A 2D sheet of Ti₂TeSe₆ was studied in HISS, where its calculated largest energy gap near the Fermi level equals 1.252 eV and its calculated E_gap (HOMO-LUMO) equals 1.252 eV.

orthorhombic ordered PbSnS₁.₅Te₀.₅ (Amm2, orthorhombic) was studied in rVV10, where its E_f equals -0.54 eV per atom.

HfZr2Tl6Ga3 (Fmmm) was studied in DFT (PBEsol), where its mean atomic volume equals 21.2 Å3/atom.

A neutral S vacancy defect in gersdorffite-P213 (NiAsS) (24-atom cell, chemical potentials of the pure elements) was studied in r2SCAN meta-GGA, where its formation enthalpy equals 2.04 eV.

orthorhombic In₃B₂P₂As₃ (Imm2, orthorhombic) was studied in r2SCAN meta-GGA, where its density ρ equals 5.200 g/cc, its average nearest-neighbor distance ⟨dNN⟩ equals 2.345 Å and its mean separation ⟨d⟩ between boron and its 4 closest neighbors equals 2.194 Å.

A neutral Hf vacancy defect (next to 3 Hf, 1 Mo and 12 V) in monoclinic Hf₃V₈Mo (Cm, monoclinic) (cell size N_atoms = 36) was studied in r2SCAN meta-GGA, where its mean outward relaxation of the nearest neighbours around the defect equals 0.087 Å and its maximum host-atom displacement equals 0.218 Å.

Within HSEsol, the (110) surface of VSnS4 (Imma) (4.9 Å film) is found to have a magnetic moment of 0.17 μB per atom.

Experimentally, undoped ScVO4 (I41/amd) has an optical gap of 3.49 eV (77 K, lowest band of the luminescence excitation spectrum). A Pb dopant on a Sc site in zircon-type ScVO₄ (x_Pb = 12.5%) was studied in r2SCAN meta-GGA, where its calculated largest energy gap near the Fermi level equals 1.423 eV and its calculated E_gap (HOMO-LUMO) equals 0.358 eV.

a monoclinic Ag₂CdGeSe₃Te(010) slab (Cm, monoclinic) (12.6 Å thin film) was studied in DFT-LDA, where its VBM depth below vacuum equals 5.68 eV.

Within PET-MAD-S 1.6 (machine-learned potential), La5In3 (I4/mcm) (remark: without LO-TO splitting) is found to have a highest-frequency Γ mode without LO–TO splitting of 141 1/cm.

Within PET-OMat-S (machine-learned potential), an Ag dopant on a Pd site (site 3 of 5) in tetragonal Pd₁₂Au₃Bi (P4/mmm, tetragonal) (site fraction 1/24) is found to have a substitution energy of -0.08 eV.

a tetragonal MgY₂Ag(110) slab (P4/mmm, tetragonal) (5.2 Å thin film) was studied in DFT (PBEsol), where its calculated band-gap energy equals 0.00 eV.

a tetragonal Cd₂OS(110) slab (I4̄2d, tetragonal) (3.9 Å thin film) was studied in vdW-DF3-opt1, where its VBM depth below vacuum equals 6.07 eV.

rhombohedral Sb₄SiSe₇S (R3m, rhombohedral) was studied in PBEsol+D3, where its calculated band-gap energy equals 0.47 eV.

Within mBEEF, the (101) surface of MgHf2Ir3 (P4/mmm) (9.0 Å film) (remark: doubtful: it includes the strain energy of another functional's geometry) is found to have a surface formation energy of 2.39 J/m².

An As dopant on an O site (site 1 of 2) in hexagonal BaTiO₃ (P6₃/mmc, hexagonal) (site fraction 1/18) was studied in r2SCAN meta-GGA, where its a equals 5.780 Å, its c equals 14.39 Å, its average distance from the dopant site to its 2 nearest neighbors equals 2.618 Å and its relative change in volume per atom equals 5.067 %.